With PBEsol, we obtain for the (010) face of monoclinic ZnBeSTe (Cm, #8) (7.7 Å film) an electron affinity of 3.47 eV.
With r2SCAN+D4, we obtain for a neutral vacant In site in a sheet of ordered In₀.₅Ga₀.₅S (36-atom cell) a total spin moment per cell of 1 Bohr magnetons and a highest spin moment of any atom of 0.225 Bohr magnetons.
With PBEsol, we obtain for the (10-10) face of hexagonal intermetallic Li₅Mg (P-62m, #189) (4.6 Å film) a surface formation energy of 0.52 J m-2.
Calculations on rhombohedral intermetallic Pt₃Pd₂ (R-3m, #166) with EAM (force field) yield a wavenumber of the lowest-lying optical phonon at the Brillouin zone centre (negative if imaginary) of 43.15 cm-1.
Calculations on neutral Mg on the Zr site in hexagonal Mg₂Zr₃O₈ (magnesium zirconium oxide) (P6₃mc, #186) (26-atom cell, from the pure elements) with r²SCAN (remark: doubtful) yield a ΔEf of 7.02 eV.
With PBE, we obtain for diamond cubic elemental silicon a mean atomic volume of 20.4 Å3/atom. Experimentally, it has a volume of 20.02 Å³/atom (300 K, diffraction).
With PBE+D3(BJ), we obtain for a neutral vacant Bi site (site 2 of 3) in triclinic Bi₃SbSeTe₅ (P1, #1) (30-atom cell) an average outward relaxation of the first-neighbor shell around the defect of -0.061 Å and a maximum host-atom displacement of 0.280 Å.
With PBE, we obtain for an Al-on-Cd substitution (site 1 of 5) in monoclinic ZnCd₅SSe₅ (Pm, #6) (10% Al) a cell parameter a of 7.431 Å, a unit-cell edge length b of 4.268 Å, a unit cell dimension c of 10.54 Å, an average nearest-neighbor distance at the 4-coordinate dopant site of 2.465 Å and a per-atom volume change ΔV/V0 of -0.648 %.
Calculations on the (110) face of cubic boron antimonide (5.5 Å film) with vdW-DF-cx (remark: doubtful: it includes the strain energy of another functional's geometry) yield a surface formation energy of 1.46 J m-2.
Calculations on Co3Ni3Sb2 (P4mm) with PBEsol yield a near-Fermi-level density of states (DOS, window half-width ≈ 0.4 eV) of 0.886 states/eV per atom and a highest spin moment of any atom of 0.547 Bohr magnetons.
With PBEsol, we obtain for a neutral vacant Te site (next to 2 Hg and 2 Zn) in orthorhombic Zn₃HgSe₂Te₂ (Pmm2, #25) (32-atom cell, from the pure elements) a ΔEf of 1.37 eV.
Calculations on the (001) face of tetragonal ordered Sc₀.₈In₀.₂N (I4/m, #87) (4.5 Å film) with LDA yield an ionization energy of 4.27 eV.